First-principles data

When Fe3CoNi8 in Pmmm (-2.4% biaxial strain in the (001) plane) is calculated with DFT-PBEsol, the magnetic moment is 1.25 μ_B/atom.

When Co4GdB4 in P42/nmc, tetragonal (+2.4% uniaxial strain parallel to [110]) is calculated with DFT-PBE, the magnetic moment is 0.80 μ_B/atom.

When MnS in R-3m (+1.6% uniaxial strain along [0001]) is calculated with revPBE+U, the magnetic moment is 0.00 μ_B/atom.

When TaVO4 in Cmmm, orthorhombic (at 15 gigapascals) is calculated with PW91, the magnetic moment is 0.33 μ_B/atom.

When MoNbSe3Te in P3m1, trigonal is calculated with rev-vdW-DF2 (remark: doubtful), the magnetic moment is 0.03 μ_B/atom.

We ran DFT-PBEsol on ScVSn2 in Pmn21 (spins ferromagnetic) and found that its magnetic moment is 0.34 μ_B/atom.

When V4InAuSe8 in F-43m, cubic is calculated with DFT-r2SCAN, the magnetic moment is 0.57 μ_B/atom.

As measured, unstrained FeCo (CsCl type (B2), Pm-3m) has a saturation moment per atom of 2.35 μB (atomically ordered). When FeCo in R-3m, rhombohedral (-0.75% uniaxial strain parallel to [0001]) is calculated with DFT-PBEsol, the magnetic moment is 2.01 μ_B/atom.

We ran DFT-HSE06 on BiV2LaO6 in R32, rhombohedral and found that its magnetic moment is 0.40 μ_B/atom.

We ran PW91 on VTaSe5 in I4mm, tetragonal (at 1.5 gigapascals) and found that its magnetic moment is 0.11 μ_B/atom.

When VSSe in P-6m2, hexagonal (fixed NbSSe cell) is calculated with DFT (LDA), the magnetic moment is 0.18 μ_B/atom.

When VNa2KO3 in Pnma, orthorhombic is calculated with DFT-r2SCAN, the magnetic moment is 0.00 μ_B/atom.

We ran PBE+D3(BJ) on MnC2O6 in P21/c (+2.4% biaxial strain in the (001) plane, other dimensions held) and found that its magnetic moment is 0.33 μ_B/atom.

We ran PBE+U on Ni2SbVO6 in R3, rhombohedral and found that its magnetic moment is 0.20 μ_B/atom.

We ran DFT (LDA) on Co3Pd in Cmmm, orthorhombic and found that its magnetic moment is 1.34 μ_B/atom.

When Mn2K14O9 in P-3, trigonal is calculated with PBE+U, the magnetic moment is 0.40 μ_B/atom.

We ran rVV10 on PtCrS4 in P2/m, monoclinic ((100) in-plane biaxial strain of +2%) and found that its magnetic moment is 0.41 μ_B/atom.

We ran DFT-PBE on Cu3Co in Pmmm, orthorhombic ((001) in-plane biaxial strain of +2%) and found that its magnetic moment is 0.40 μ_B/atom.

When AlFeSc2O6 in C2/m, monoclinic is calculated with DFT-PBEsol (remark: doubtful), the magnetic moment is 0.23 μ_B/atom.

Measurements on SrFeO3 (Pm-3m) find a saturation moment per atom of 0.7 μB (in a saturating field, 4 K, pulsed-field magnetization along [111]). We ran DFT-PBEsol on cubic perovskite SrFeO3 in Pm-3m and found that its magnetic moment is 0.69 μ_B/atom.

We ran DFT-r2SCAN on TiNiAl2 in Fm-3m and found that its magnetic moment is 0.49 μ_B/atom.

When Cr4AlCuS8 in F-43m, cubic ((111) in-plane biaxial strain of -1%) is calculated with DFT-PBE, the magnetic moment is 0.85 μ_B/atom.

When VAgTe3O12 in P2, monoclinic is calculated with PBE+U, the magnetic moment is 0.00 μ_B/atom.

We ran revTPSS on Mn4Mg3O7 in Immm, orthorhombic (-3.6% biaxial (100) strain at constant perpendicular cell length) and found that its magnetic moment is 1.34 μ_B/atom.

When Mn2MgSe4 in Fd-3m, cubic (↑↓↑↓ spin stacking of (001) planes) is calculated with DFT-PBE, the magnetic moment is 0.00 μ_B/atom.

We ran DFT-PBEsol on ordered Sr0.5Ca0.5RuO3 in P4/mmm, tetragonal (remark: doubtful) and found that its magnetic moment is 0.34 μ_B/atom.

We ran PBE+U on MnTl2KF6 in P-1, triclinic and found that its magnetic moment is 0.40 μ_B/atom.

We ran PBE+rVV10L on LiLa2RuO6 in P21/c (-2.25% biaxial strain in the (010) plane) and found that its magnetic moment is 0.30 μ_B/atom.

When FePbGeTaO6 in F-43m, cubic is calculated with LAK, the magnetic moment is 0.50 μ_B/atom.

We ran WC on CoNi2GeAl2 in P4mm and found that its magnetic moment is 0.09 μ_B/atom.

When an atomically thin sheet of VSeTe (+3% in-plane uniaxial strain perpendicular to the shortest lattice vector) is calculated with DFT (LDA), the magnetic moment is 0.19 μ_B/atom.

We ran SCAN on FeCl3 (iron(III) chloride) in Pm-3m, cubic (at 2 gigapascals) and found that its magnetic moment is 0.00 μ_B/atom.